{"formula": "Ge5Si3Sn2", "sg": "I-4m2", "case": "(100) plane strained biaxially by +1.5%", "xc": "DFT (PBEsol)", "cell volume per atom [A^3/atom]": 24}
{"formula": "AlGaIn2N4", "sg": "P3m1", "case": "+1.2% [0001] uniaxial strain", "xc": "DFT (PBEsol)", "cell volume per atom [A^3/atom]": 13}
{"formula": "marshite (copper monoiodide)", "case": "under 2 GPa pressure", "xc": "PBEsol+U", "cell volume per atom [A^3/atom]": 26, "expt.": "CuI (F-43m) at ambient pressure: volume = 27.74 Å³/atom (diffraction)"}
{"formula": "MoO12Te3", "sg": "Im-3m", "xc": "DFT (PBE)", "remark": "doubtful: it includes the strain energy of another functional's geometry", "heat of formation [eV/atom]": -0.6}
{"formula": "Zr2GeSiO8", "sg": "Pmmm", "xc": "DFT (PBEsol)", "heat of formation [eV/atom]": -2.7}
{"formula": "Al2B2N3Sb", "sg": "Amm2", "case": "under 8 GPa pressure", "xc": "PET-MAD-S 1.6 (machine-learned potential)", "remark": "doubtful: it relaxed to a cell whose proportions differ from the given one's by over 8%", "cell volume per atom [A^3/atom]": 13}
{"formula": "CdZnCl4", "case": "sheet, +1% biaxial strain in its plane", "xc": "DFT (PBE)", "electron affinity (EA) [eV]": 4.0}
{"formula": "titanium orthosilicate (TiSiO4)", "sg": "Cmmm", "case": "(001) plane strained biaxially by -1.5%", "xc": "DFT-LDA", "cell volume per atom [A^3/atom]": 9}